| formula | symmetry | system | theory | remark | result | measured |
|---|---|---|---|---|---|---|
| Ni2CuIn | F-43m | - | MACE-MPA-0 (machine-learned potential) | - | formation energy from the elements 0.01 eV per atom | - |
| In3Ga3S2Se4 | Cm | -0.75% biaxial strain in the (001) plane | SevenNet-0+D3(BJ) (machine-learned potential) | - | volume per atom 25.8 Å³ per atom | - |
| Ca2HfSnO6 | Amm2 | - | GGA-PBE | - | formation energy from the elements -2.66 eV per atom | - |
| InTe | - | sheet | r²SCAN | - | calculated band gap 1.88 eV | - |
| wurtzite GaSb | - | - | r²SCAN | - | volume per atom 28.8 Å³ per atom | - |
| AlBN2 | Pm | +2.4% biaxial strain in the (001) plane | GW (G0W0@PBE) | - | calculated min. direct gap 4.388 eV | - |
| WCoPtNi | Pmmm | - | GGA-PBE | - | volume per atom 13.1 Å³ per atom | - |
| BaSr2Ti3O9 | P4/mmm | - | rigid-ion Morse (force field) | - | volume per atom 12.3 Å³ per atom | - |
| ScAl3C3 | P-6m2 | - | PET-OMat-S (machine-learned potential) | - | min. optical phonon freq. at Γ (imag. as negative) 51.35 1/cm | - |
| CuCrS2 | R3m | +3% biaxial strain in the (0001) plane, other dimensions held | PBEsol+U | - | max. atomic spin moment ms 3.205 μ_B | unstrained CuCrS2 (R3m): ordered moment = 2.37 μB (for Cr, by neutron diffraction) |
| Na3BaLuSe4 | P-43m | +1% uniaxial strain along [001] | GGA-PBEsol | - | orientationally averaged effective hole mass (harmonic average) 1.179 m_e; strain energy 0.229 meV per atom; longitudinal stress in uniaxial tension (+) or compression (−) 0.265 GPa | - |
| Fe2CoNi | R3m | - | r²SCAN | doubtful: it includes the strain energy of another functional's geometry | formation energy from the elements 0.03 eV per atom | - |
| GaAl3As4 | Amm2 | -1.2% biaxial strain in the (100) plane | GGA-PBEsol | - | calculated min. direct gap 1.012 eV | unstrained Ga0.25Al0.75As (alloy, F-43m): smallest direct gap = 2.42 eV (300 K, Schottky barrier photoresponse) |
| KLaTiO4 | P4/nmm | at 5 GPa | GGA-PBEsol | without LO-TO splitting | highest-frequency Γ mode without LO–TO splitting 885 1/cm | - |
| MoSnSe4 | - | isolated sheet | HSE | doubtful: this k-mesh is coarse for a metal | WF 5.36 eV | - |
| Mo2Ta2Se3Te5 | - | sheet, on the lattice of Mo2V2Se3Te5 | GGA-PBEsol | - | N(E) within ~0.2 eV of EF 0.433 states/eV per atom | - |
| Ti3HfCN3 | Amm2 | +0.75% biaxial strain in the (100) plane | PET-OMat-S (machine-learned potential) | - | strain energy 1.788 meV per atom; avg. in-plane stress (+ = tension) 3.685 GPa | - |
| Sr2HfTiO6 | I4/m | -1.5% biaxial strain in the (001) plane | CHGNet 0.3.0 (machine-learned potential) | - | volume per atom 12.8 Å³ per atom | - |
| NiCu | Cmmm | - | GGA-PBEsol | doubtful: the k-mesh, or the interpolation on it, may be too coarse | N(E) within ~0.2 eV of EF 0.859 states/eV per atom; ⟨vF⟩ 3.324 10⁵ m/s | - |
| GeSi4C5 | P3m1 | +0.5% biaxial strain in the (0001) plane | HSE06@PBE | - | calculated band gap 2.31 eV | - |
| Au4Ag5In3 | P3m1 | - | GGA-PBEsol | - | volume per atom 17.9 Å³ per atom | - |
| LuIn3 | Pm-3m | - | MS2 | - | calculated band gap 0.00 eV | band gap = 0 eV (a metal, no gap) |
| TaSiC2 | R3m | - | GGA-PBE | - | volume per atom 12.4 Å³ per atom | - |
| SnSiO4 | P21 | +1.5% uniaxial strain along [001], other dimensions held | HSE06@PBE | - | calculated band gap 4.94 eV | - |
| Sr4AgCuO8 | C2/m | -1.5% biaxial strain in the (001) plane | MACE-MPA-0 (machine-learned potential) | - | volume per atom 14.1 Å³ per atom | - |
| ZrTi2SnS8 | - | isolated sheet, +1% biaxial strain in its plane | PW91 | - | electron affinity χ 5.89 eV | - |
| Mg6Sb3As | R-3m | at 4 GPa | GGA-PBEsol | - | volume per atom 25.3 Å³ per atom | - |
| InGaSb2 | P3m1 | - | GGA-PBE | doubtful | elastic tensor component C44 18.05 GPa; Hill-averaged Poisson ratio 0.263; Vickers hardness predicted by an empirical model 3.348 GPa; polycrystalline longitudinal sound velocity 3.604 km s⁻¹; transverse acoustic velocity vT in polycrystalline form 2.046 km s⁻¹; ΘD (elastic) 210.0 K | - |
| MgZnO2 | P3m1 | +1% biaxial strain in the (0001) plane | r²SCAN | - | strain energy 1.477 meV per atom; avg. in-plane stress (+ = tension) 1.973 GPa | - |
| InGaPAs | P3m1 | - | PET-MAD-S 1.6 (machine-learned potential) | - | volume per atom 24.3 Å³ per atom | - |
| EuBi3 | P4/mmm | +1.5% biaxial strain in the (001) plane | WC | - | N(E) within ~0.4 eV of EF 1.118 states/eV per atom; max. atomic spin moment ms 6.745 μ_B | - |
| Fe2Co3Cu3 | P4mm | - | PET-OMat-S (machine-learned potential) | - | formation energy from the elements 0.08 eV per atom | - |